First-principles data

G0W0 from PBE run on defect chalcopyrite In2HgSe4, at the r2SCAN+rVV10 geometry finished: computed band gap Eg = 1.41 eV; vs experiment: band gap = 1.58 eV (experimental column of Table 2)
revPBE run on α-KHF2 [I4/mcm, tetragonal] finished: computed band gap Eg = 6.84 eV
DFT-HSE06 run on SnGeS3 [P2_1/c, monoclinic] finished: computed band gap Eg = 2.50 eV; vs experiment: band gap = 2.23 eV
B3LYP run on Bi2Sr2O5 [Pnma, orthorhombic], r2SCAN-optimized structure finished: computed band gap Eg = 3.67 eV
HSE06+D3 run on ZnNa2Ge2S6 [Cc, monoclinic] finished: computed band gap Eg = 3.47 eV; vs experiment: band gap = 3.25 eV
HSE06, corrected for spin-orbit coupling run on TlAsSe2 [P2_1/c, monoclinic] (remark: it relaxed far from the starting structure) finished: computed band gap Eg = 1.71 eV
r2SCANh run on orthorhombic CsPbBr3 [Pnma], on the r2SCAN+rVV10 structure finished: computed band gap Eg = 2.83 eV
revPBE+D3 run on HgGdCsSe3 [Cmcm, orthorhombic] finished: computed band gap Eg = 1.39 eV; vs experiment: band gap = 2.53 eV (orthorhombic, single crystal, (001) face)